With LDA, we obtain for AlN:Ca,Ti (16.7 and 16.7 cat%, respectively), layered hexagonal structure with the layers fixed flat (in-plane cell vectors of the wurtzite phase's (0001) plane scaled by +3% biaxial strain, one special quasi-random Al32Ca8Ti8N48 cell) (remark: not checked against measurements) a unit-cell edge length a of 3.326 Å and a lattice constant c of 4.347 Å.
Calculations on SrHfO3 (perovskite, 8 f.u. cell, 1 Zn in place of Sr) (σ = 0, SG Pm, apc ≤ bpc ≤ cpc) with PBEsol (remark: not checked against measurements) yield a unit-cell edge length a of 4.051 Å, a b of 4.058 Å, a lattice parameter c of 4.061 Å, a V/f.u. of 66.75 Å³, a mean metal–anion–metal bridging angle between octahedra of 153.8 degrees and a largest absolute difference between a cell angle and 90° of 1.0 degrees.
Calculations on Be-doped rock-salt MgO (4 Be replacing Mg in 16 formula units) (one quasi-random cell, (001) film clamped to the lattice of VN, space group P1, pseudocubic axes a ≤ b) with r²SCAN+rVV10 (remark: not checked against measurements; the film keeps a shear from its dopants' order) yield a unit-cell edge length a of 4.082 Å, a b of 4.090 Å and a lattice parameter c of 4.222 Å.
With r²SCAN+rVV10, we obtain for Ba-doped rock-salt CaO (2 Ba replacing Ca in 16 formula units) (one quasi-random cell, stress-free, space group Fmmm, pseudocubic axes a ≤ b ≤ c) (remark: not checked against measurements) a unit-cell edge length a of 4.885 Å, a b of 4.885 Å, a lattice parameter c of 4.888 Å, a V/f.u. of 29.16 Å³ and a largest absolute difference between a cell angle and 90° of 0.3 degrees.
Calculations on (Nd, H) co-doped rutile TiO2 (1 Ti-site Nd and 1 interstitial H in 16 f.u.) (minimum-energy configuration among those examined, no residual stress, sp. gr. P1, rutile parent-cell axes (a ≤ b)) with PBEsol (remark: not checked against measurements; the rutile cell is partly reconstructed; the rutile cell can't hold a distortion that may lower it) yield a unit-cell edge length a of 4.595 Å, a b of 4.672 Å, a lattice parameter c of 3.000 Å, a V/f.u. of 32.19 Å³ and a largest absolute difference between a cell angle and 90° of 1.0 degrees.
Calculations on layered h-Zn0.67Mg0.33O (constrained flat) with 8.33 cat.% Na and charge-compensating oxygen vacancies (4.17% of O sites) (stress-free, Zn28Mg16Na4O46 SQS supercell, one configuration) with r2SCAN (remark: not checked against measurements) yield a unit-cell edge length a of 3.485 Å and a lattice constant c of 4.352 Å.
Calculations on layered hexagonal (held flat) ZnO with Be on 8.33% of the cation sites (clamped to the wurtzite phase's (0001) plane at +3% biaxial strain, one quasi-random Zn44Be4O48 cell) with LDA (remark: not checked against measurements) yield a unit-cell edge length a of 3.236 Å and a lattice constant c of 4.627 Å.
Calculations on Al0.75Sc0.25N:Ca,Hf (4.17 and 4.17 cat%, respectively), layered hexagonal structure with the layers fixed flat (stress-free, Al32Sc12Hf2Ca2N48 SQS supercell, one configuration) with LDA (remark: not checked against measurements) yield a unit-cell edge length a of 3.422 Å and a lattice constant c of 4.254 Å.
Calculations on layered hexagonal (held flat) Al0.75Sc0.25N with C on 2.08% of the anion sites and O on 2.08% of the anion sites (stress-free, one quasi-random Al36Sc12CN46O cell) with r²SCAN+rVV10 (remark: not checked against measurements) yield a unit-cell edge length a of 3.389 Å and a lattice constant c of 4.275 Å.
With r²SCAN+rVV10, we obtain for GaN:Zn,Ge (12.5 and 12.5 cat%, respectively), layered hexagonal structure with the layers fixed flat (stress-free, Ga36Zn6Ge6N48 SQS supercell, one configuration) (remark: not checked against measurements) a unit-cell edge length a of 3.305 Å and a lattice constant c of 4.699 Å.
With PBEsol, we obtain for anatase TiO2 with 4 Ti replaced by V and 1 Ti vacancy per 12 f.u. (lowest-energy configuration found, zero stress, space group P1, axes of the ideal anatase cell with a ≤ b) (remark: not checked against measurements) a unit-cell edge length a of 3.751 Å, a b of 3.774 Å, a lattice parameter c of 9.339 Å, a V/f.u. of 33.05 Å³ and a largest absolute difference between a cell angle and 90° of 0.5 degrees.
Calculations on layered hexagonal (held flat) AlN with Ca on 8.33% of the cation sites and Hf on 8.33% of the cation sites (clamped to the wurtzite phase's (0001) plane at +2% biaxial strain, one quasi-random Al40Ca4Hf4N48 cell) with LDA (remark: not checked against measurements) yield a unit-cell edge length a of 3.249 Å and a lattice constant c of 4.381 Å.
With r²SCAN+rVV10, we obtain for a (001)-oriented anatase TiO2/SnO2 superlattice (5/1 cation-plane stacking, zero stress, I-4m2, ideal anatase axes a ≤ b) (remark: not checked against measurements) a unit-cell edge length a of 3.799 Å, a b of 3.799 Å, a lattice parameter c of 9.741 Å and a V/f.u. of 35.14 Å³.
Calculations on rock salt AlN with Mg on 25% of the cation sites and W on 8.33% of the cation sites (stress-free, one quasi-random Al32Mg12W4N48 cell) with PBEsol (remark: not checked against measurements) yield a unit-cell edge length a of 4.146 Å.
Calculations on CaTiO3 (perovskite, 8 f.u. cell, 2 Pb in place of Ca) (one quasirandom cell at its zero-stress lattice parameters, P42mc space group, pseudocubic axes ordered a ≤ b ≤ c) with r²SCAN+rVV10 (remark: not checked against measurements) yield a unit-cell edge length a of 3.833 Å, a b of 3.833 Å, a lattice parameter c of 3.899 Å and a V/f.u. of 57.29 Å³.
With r²SCAN+rVV10, we obtain for (Hf, C)-codoped Al0.75Sc0.25N in the layered hexagonal structure (buckling fixed at zero, 2.08% cation and 2.08% anion substitution, respectively) (stress-free, Al35Sc12HfCN47 SQS supercell, one configuration) (remark: not checked against measurements) a unit-cell edge length a of 3.404 Å and a lattice constant c of 4.273 Å.
Calculations on ReCoB in Pnma with RPBE (remark: the lattice has imaginary phonons at 295 K in one or more functionals) yield a lattice parameter along the a axis of 5.6435 Å, a b of 3.3048 Å and a lattice parameter c of 6.5189 Å. In experiments on ReCoB (Pnma), a = 5.648, b = 3.221, c = 6.554 Å (diffraction, on the paper's own axes).
Calculations on wurtzite ZnS alloyed with Cd at 16.7% of the cation sites (stress-free, Zn40Cd8S48 SQS supercell, one configuration) with r2SCAN (remark: not checked against measurements) yield a unit-cell edge length a of 3.865 Å and a lattice constant c of 6.332 Å.
With r²SCAN+rVV10, we obtain for Na/In co-doped rocksalt ZnO with 4.17% Na and 4.17% In on the cation sites (stress-free, Zn44Na2In2O48 SQS supercell, one configuration) (remark: not checked against measurements) a unit-cell edge length a of 4.280 Å.
With r²SCAN+rVV10, we obtain for wurtzite GaN with Be on 25% of the cation sites and Ge on 25% of the cation sites (stress-free, one quasi-random Ga24Be12Ge12N48 cell) (remark: not checked against measurements) a unit-cell edge length a of 3.079 Å and a lattice constant c of 5.016 Å.
Calculations on Sr/Sn co-doped rocksalt AlN with 8.33% Sr and 8.33% Sn on the cation sites (stress-free, Al40Sr4Sn4N48 SQS supercell, one configuration) with PBEsol (remark: not checked against measurements) yield a unit-cell edge length a of 4.231 Å.
With r2SCAN, we obtain for rock salt AlN with Mg on 8.33% of the cation sites and Sn on 8.33% of the cation sites (stress-free, one quasi-random Al40Mg4Sn4N48 cell) (remark: not checked against measurements) a unit-cell edge length a of 4.118 Å.
With r²SCAN+rVV10, we obtain for Na/Sc co-doped rocksalt ZnO with 8.33% Na and 8.33% Sc on the cation sites (stress-free, Zn40Na4Sc4O48 SQS supercell, one configuration) (remark: not checked against measurements) a unit-cell edge length a of 4.291 Å.
With r2SCAN, we obtain for Na/Y co-doped rocksalt ZnO with 4.17% Na and 4.17% Y on the cation sites (stress-free, Zn44Na2Y2O48 SQS supercell, one configuration) (remark: not checked against measurements) a unit-cell edge length a of 4.306 Å.